Computed values

crystal & symmetry & case & method & remark & calculated bandgap [eV] & experiment \\
\hline
BaGeCl4 & P21 & - & DD-r²SCANH with spin-orbit coupling & - & 5.73 & - \\
BiLi$_3$Mg$_2$Te$_2$ & I$\bar{4}$m2, tetragonal & - & HSE06 hybrid DFT & - & 2.16 & - \\
KNO$_2$ (potassium nitrite) & P2$_1$/c, monoclinic & - & HSE06 hybrid DFT & - & 4.49 & - \\
NaVO2(OH)2 & Pbcn & - & DD-r²SCANH & - & 7.26 & - \\
K$_4$GeO$_4$ (potassium orthogermanate) & P$\bar{1}$, triclinic & - & HSE06 hybrid DFT & - & 4.54 & - \\
Y$_2$O$_2$Te (yttrium oxytelluride) & I4/mmm, tetragonal & - & HSE06 hybrid DFT & - & 1.64 & - \\
PtSSe & P3m1, trigonal & - & HSE06 hybrid DFT & - & 0.68 & - \\
ordered Ga$_{0.5}$Al$_{1.5}$O$_3$ & Pna2$_1$, orthorhombic & - & HSE06 hybrid DFT & - & 5.88 & Ga0.5Al1.5O3 (alloy, R-3c): band gap = 7.88 eV (film, XPS energy-loss onset) \\
Zr4Pt4Ga2SbTe & #82 & ISPIN = 1 & r2SCAN meta-GGA & - & 0.00 & - \\
ordered Na$_{0.5}$Li$_{0.5}$O & P6$_3$/mmc, hexagonal & - & HSE06 hybrid DFT & - & 3.71 & - \\
F$_5$SrTl & C2/c, monoclinic & - & HSE06 hybrid DFT & - & 5.01 & - \\
Ba$_2$CuIO$_2$ & R$\bar{3}$m, rhombohedral & - & HSE06 hybrid DFT & - & 3.70 & - \\
CaF$_6$Mg$_2$ & Pnma, orthorhombic & - & HSE06 hybrid DFT & - & 9.52 & - \\
Ho2LuNi2 & P4/mbm & - & r2SCAN meta-GGA & 4f levels left out & 0.00 & - \\
Au$_2$CaO$_4$ & I4$_1$/a, tetragonal & - & HSE06 hybrid DFT & - & 3.36 & - \\
ordered Sn$_{0.5}$Ge$_{0.5}$O$_2$ & P2/c, monoclinic & - & HSE06 hybrid DFT & - & 3.53 & - \\
As$_6$Cs$_3$Rh$_4$Zn$_2$ & I4/mmm, tetragonal & - & r²SCAN+rVV10 & - & 0.00 & - \\
AlInS$_3$ & R3m, rhombohedral & - & HSE06 hybrid DFT & - & 2.74 & - \\
InKO$_2$ & R$\bar{3}$m, rhombohedral & - & r2SCAN meta-GGA & - & 2.85 & - \\
InP$_2$S$_6$Sc & P2$_1$, monoclinic & - & HSE06+D3 & - & 1.51 & - \\
As$_2$Cu$_3$Rb$_3$ & P6$_3$mc, hexagonal & - & HSE06 hybrid DFT & - & 1.43 & - \\
rock-salt calcium sulfide & - & - & evGW0 & - & 4.57 & band gap = 4.4 eV (indirect) \\
BaSc6Sb4 & I4/mmm & - & GGA-PBE & - & 0.00 & - \\
LaNaSe$_4$Si & P2$_1$, monoclinic & - & r²SCAN+rVV10 & - & 2.61 & - \\